{"formula": "rhombohedral Hf2CSi", "sg": "#166", "case": "under 2 GPa pressure", "xc": "optB88-vdW", "calculated VBM–CBM gap [eV]": 0.0}
{"formula": "HfSiO4", "sg": "F-43m", "xc": "GGA-PBEsol", "remark": "doubtful: it includes the strain energy of another functional's geometry", "ΔHf [eV atom⁻¹]": -3.0, "experimental value": "HfSiO4 (I41/amd): formation enthalpy = -2050 kJ/mol (powder, 298 K, drop solution calorimetry)"}
{"formula": "hexagonal TiSiC2", "sg": "#186", "case": "(0001) in-plane biaxial strain of -3%, no out-of-plane cell relaxation", "xc": "GGA-PBEsol", "directionally averaged hole effective mass (harmonic mean) [m0]": 0.379, "energy relative to the unstrained structure [meV/atom]": 32.52, "mean biaxial stress (tension positive) [GPa]": -15.87}
{"formula": "tetragonal MnCoPt6", "sg": "#123", "xc": "PET-OMat-S (machine-learned potential)", "ΔHf [eV atom⁻¹]": -0.2}
{"formula": "orthorhombic AsSbO4", "sg": "#52", "xc": "SevenNet-0 (machine-learned potential)", "lowest zone-centre optic mode frequency (negative when imaginary) [cm-1]": -68.77}
{"formula": "Pb5S4Se", "sg": "I4/mmm", "case": "at 6 GPa", "xc": "DFT-LDA", "cell length a [Å]": 4.055, "lattice constant c [Å]": 28.67, "ρ_calc [g/cm³]": 8.756, "mean nearest-neighbour distance [Å]": 2.846, "minimum first-shell coordination distance d_min of Pb [Å]": 2.831, "largest Pb–ligand distance in the first coordination shell [Å]": 2.933}
{"formula": "monoclinic LiAlW2O8", "sg": "#3", "case": "-1.5% equibiaxial strain in (100)", "xc": "HSE06@PBE", "calculated VBM–CBM gap [eV]": 4.9}
{"formula": "alpha-Si3N4", "sg": "P31c", "case": "-0.5% biaxial strain in the (11-20) plane", "xc": "HSE06@PBE", "calculated VBM–CBM gap [eV]": 6.1, "experimental value": "unstrained Si3N4 (P31c): optical gap = 5.6 eV (powder, diffuse reflectance edge)"}
{"formula": "Ga5Al2SbAs6", "sg": "R3m", "xc": "GFN1-xTB (tight binding)", "Hill shear modulus [GPa]": 20.74, "Young's modulus (Voigt–Reuss–Hill average) [GPa]": 55.71, "elastic stiffness coefficient c11 [GPa]": 86.27, "elastic stiffness coefficient c12 [GPa]": 54.74, "elastic stiffness coefficient c13 [GPa]": 34.82, "elastic stiffness coefficient c33 [GPa]": 110.0}
{"formula": "K2NiF4-type Sr2ZrO4", "case": "+0.8% equibiaxial strain in (001)", "xc": "HSE06@PBE", "calculated VBM–CBM gap [eV]": 5.0}
{"formula": "theta-aluminum(III) oxide", "xc": "GGA-PBEsol", "electron band mass [m0]": 0.37}
{"formula": "trigonal InBSb2", "sg": "#156", "xc": "PET-MAD-S 1.6 (machine-learned potential)", "lowest zone-centre optic mode frequency (negative when imaginary) [cm-1]": 46.93}
{"formula": "ScMoGa2", "sg": "Pmm2", "case": "+2% biaxial strain in the (001) plane", "xc": "GGA-PBEsol", "cell length a [Å]": 2.915, "b-axis lattice constant [Å]": 4.582, "lattice constant c [Å]": 5.128, "ρ_calc [g/cm³]": 6.797, "mean nearest-neighbour distance [Å]": 2.792, "minimum first-shell coordination distance d_min of Ga [Å]": 2.753}
{"formula": "rhombohedral Cd6Se5Te", "sg": "#146", "xc": "bond-order (force field)", "lowest zone-centre optic mode frequency (negative when imaginary) [cm-1]": 39.52}
{"formula": "monoclinic SnGe6SeTe6", "sg": "#8", "case": "+4.5% uniaxial deformation along [100]", "xc": "GGA-PBEsol", "calculated VBM–CBM gap [eV]": 0.3}
{"formula": "tetragonal CaMgBiF", "sg": "#129", "xc": "optB88-vdW", "average volume per atom [Å^3/atom]": 23}